Computed values

crystal & symmetry & case & functional & remark & result & observed \\
\hline
LiFeTe$_{2}$ & #122 & - & DFT-r2SCAN & - & theoretical minimum direct band gap 0.99 eV & - \\
K$_{6}$CuSi$_{2}$O$_{8}$ & #2 & - & DFT-r2SCAN & - & theoretical minimum direct band gap 1.71 eV & - \\
AsF$_{3}$ & #33 & - & r2SCAN+D4 & - & theoretical minimum direct band gap 5.90 eV & - \\
Tl2CdSnTe4 & I-42m & - & DFT-PBE & - & theoretical minimum direct band gap 0.59 eV & - \\
CsCuO$_{2}$ & #141 & - & DFT-PBE & - & theoretical minimum direct band gap 0.97 eV & - \\
RbAuF6 & R-3 & - & DFT-HSE06 & - & theoretical minimum direct band gap 4.50 eV & - \\
Rb$_{3}$VO$_{4}$ & #36 & non-spin-polarized & DFT-PBE & - & theoretical minimum direct band gap 3.73 eV & - \\
LiTl2LuF6 & Fm-3m & - & DFT-HSE06 & - & theoretical minimum direct band gap 5.61 eV; bandgap calculated with spin–orbit coupling (SOC) 5.39 eV; crystallographic density D$_{x}$ 7.40 g/cm3; decomposition energy (negative if stable) 36 meV per atom & - \\
RaSrI$_{4}$ & #141 & - & HSEsol & - & theoretical minimum direct band gap 4.15 eV; crystallographic density D$_{x}$ 5.06 g/cm3; decomposition energy (negative if stable) 31 meV per atom & - \\
RhSbSe$_{2}$S & #62 & - & DFT-HSE06 & - & theoretical minimum direct band gap 1.52 eV & - \\
GaVO$_{4}$ & #74 & - & DFT-HSE06 & - & theoretical minimum direct band gap 3.18 eV & - \\
YbAlO3 & Pnma & - & DFT-HSE06 & - & theoretical minimum direct band gap 4.63 eV; crystallographic density D$_{x}$ 8.27 g/cm3; decomposition energy (negative if stable) 25 meV per atom & optical gap = 5.0 eV (295 K, optical absorption edge) \\
Na$_{2}$Ho$_{3}$F$_{11}$ & #1 & - & DFT-HSE06 & 4f levels left out & theoretical minimum direct band gap 9.15 eV & - \\
LiMn(O$_{2}$)(PO$_{4}$) & #84 & - & DFT-HSE06 & - & theoretical minimum direct band gap 2.55 eV; crystallographic density D$_{x}$ 3.36 g/cm3 & - \\
Au2BrCl & I41md & - & DFT-HSE06 & - & theoretical minimum direct band gap 2.45 eV & - \\
SmAgS$_{2}$ & #164 & - & vdW-DF-cx & 4f levels left out & theoretical minimum direct band gap 1.20 eV & - \\
RaBaCd$_{4}$As$_{4}$ & #123 & - & HSEsol & - & theoretical minimum direct band gap 0.40 eV; bandgap calculated with spin–orbit coupling (SOC) 0.36 eV; crystallographic density D$_{x}$ 7.10 g/cm3; decomposition energy (negative if stable) 43 meV per atom & - \\
Li$_{10}$O$_{3}$I$_{4}$ & #12 & - & DFT-PBE & - & theoretical minimum direct band gap 3.59 eV & - \\
Ti5Sn2S12 & P2/m & - & DFT-HSE06 & - & theoretical minimum direct band gap 0.87 eV & - \\
KOH·2H2O & P4mm & - & r2SCAN+rVV10 & - & theoretical minimum direct band gap 5.58 eV & - \\
TlAgF$_{4}$ & #119 & - & DFT-HSE06 & - & theoretical minimum direct band gap 2.15 eV & - \\
CsSi$_{2}$BO$_{6}$ & #9 & - & DFT-HSE06 & - & theoretical minimum direct band gap 5.81 eV & - \\
NaLaMgWO6 & C2/m & - & DFT-HSE06 & - & theoretical minimum direct band gap 4.70 eV & - \\
TiPN$_{3}$ & #6 & - & r2SCAN+rVV10 & - & theoretical minimum direct band gap 1.09 eV & - \\